| crystal | space group | method | volume per atom [A^3/atom] | lab value |
|---|---|---|---|---|
| Rb₂LiDyBr₆ | P4/mmm | PET-OMat-S (machine-learned potential) | 35 | Rb2LiDyBr6 (I4/mmm): volume 32.70 Å³/atom (diffraction) |
| ordered FrZn₀.₅Cd₀.₅Sb₀.₅As₀.₅ | Cm | DFT-r2SCAN | 37 | - |
| MgHfAs₂ | R3̄m | DFT-PBEsol | 20 | - |
| FrKScAgCl₆ | F4̄3m | TPSS | 29 | - |
| Ti3Fe3AsP2 | P-62m | DFT-r2SCAN | 12 | - |
| TaNi₂Al₅ | I4/mmm | DFT-r2SCAN | 14 | - |
| ordered Sc₀.₁Ga₀.₁Al₀.₈N | Cm | BEEF-vdW | 11 | - |
| ordered Sn₀.₇₅Si₀.₂₅O₂ | C222 | DFT-r2SCAN | 12 | - |
| Mg₂AgInS₄ | Cm | DFT-PBEsol | 23 | - |
| Zr₃S₂TeSe₃ | P1 | rev-vdW-DF2 | 25 | - |
| CuIrS₂ | C2/m | DFT-PBEsol | 16 | - |
| SrPtO₃ | R3̄ | SevenNet-0 (machine-learned potential) | 14 | - |
| In4AsSb3 | I-42m | DFT-r2SCAN | 33 | - |
| Zr6Ga2P | P-62m | DFT-HSE06 | 20 | - |
| ordered Ni₂AlSi₂.₅Ge₀.₅ | P1 | SevenNet-l3i5 (machine-learned potential) | 13 | - |
| ordered Mg₀.₂₅Zn₀.₇₅S₀.₅Se₀.₅ | Pmm2 | PET-OMat-S (machine-learned potential) | 23 | - |